Computed values

| Crystal | Symmetry | System | Method | Remark | Total (electronic + ionic) dielectric constant | expt. |
|---|---|---|---|---|---|---|
| cubic potassium hexafluorosilicate | - | -0.8% uniaxial strain along [001] | PBE | - | 6.0 | - |
| RbBe$_2$BO$_3$F$_2$ | No. 155 | - | PBEsol | - | 5.2 | - |
| magnesium oxide | - | +3% biaxial strain in the (111) plane | r²SCAN | - | 11.5 | unstrained MgO (Fm-3m): static permittivity 9.8 (bulk) |
| rutile titanium dioxide | No. 136 | -1.6% uniaxial strain along [001] | PBE+D3(BJ)-ATM | - | 612.4 | unstrained TiO2 (rutile, P42/mnm): static permittivity 173 (single crystal, along the principal crystal axis) |
| SiS2-type beryllium chloride | - | - | PBE+D3(BJ) | - | 3.6 | - |
| gallium phosphide | No. 186 | on the lattice of GaAs | PBE | doubtful | 15.9 | unstrained GaP (cubic, F-43m): static permittivity 11.1 |
| titanium orthosilicate | No. 65 | - | PBEsol | doubtful | 103.1 | Ti0.5Si0.5O2 (alloy): static permittivity 23 (sol-gel film calcined at 600 C, 0.5 kHz to 13 MHz, approximate) |
| half-Heusler TaFeSb | F-43m | +0.5% biaxial strain in the (001) plane | PBEsol | - | 36.0 | - |
| anti-CdCl2-type cesium oxide | No. 166 | -1.2% biaxial strain in the (0001) plane | r²SCAN | - | 11.1 | - |
| wurtzite GaN | P63mc | -1.5% uniaxial strain along [0001], other dimensions held | PBEsol | - | 10.2 | unstrained GaN (hexagonal, P63mc): static permittivity 9 (298 K) |
| GaY$_2$N$_3$ | No. 156 | - | PBEsol | - | 14.0 | - |
| germanium dioxide | No. 180 | on the lattice of TiO2 | r²SCAN+D3(BJ) | - | 6.3 | unstrained GeO2 (P42/mnm): static permittivity 14.5 (single crystal, in the basal plane, infrared reflectance) |
| ScIn$_3$O$_6$ | No. 8 | - | PBEsol | - | 18.2 | - |
| strontium hydride fluoride | No. 216 | - | LDA | - | 7.7 | - |
| aluminum arsenide | - | -1% biaxial strain in the (001) plane | PBE | - | 11.5 | unstrained AlAs (F-43m): static permittivity 10.06 (300 K) |
| ordered In$_{0.5}$Ga$_{0.5}$P | No. 31 | -0.75% biaxial strain in the (001) plane | r²SCAN | - | 12.1 | - |
| magnesium sulfide | No. 186 | at 6 GPa | PBEsol | - | 6.2 | MgS (rock salt, Fm-3m) at ambient pressure: static permittivity 11 |
| WS2 | P63/mmc | +3% biaxial strain in the (0001) plane | PBE+D3(BJ) | - | 12.1 | - |
| Ca$_4$P$_2$O | No. 139 | +2.25% biaxial strain in the (110) plane | LDA | doubtful | 36.6 | - |
| 2H-WSe2 | P63/mmc | +0.5% biaxial strain in the (0001) plane | LDA | - | 13.2 | unstrained WSe2 (P63/mmc): static permittivity 9 (along c) |
| Li$_2$TaNbS$_6$ | No. 146 | - | PBE | doubtful | 78.2 | - |
| InGaAlN$_3$ | No. 186 | - | PBEsol | doubtful | 11.1 | - |
| brizziite (sodium antimonate) | - | +1% biaxial strain in the (0001) plane, other dimensions held | PBEsol | - | 8.1 | - |
| ZrNiGe half-Heusler | - | - | PBEsol | doubtful | 25.2 | - |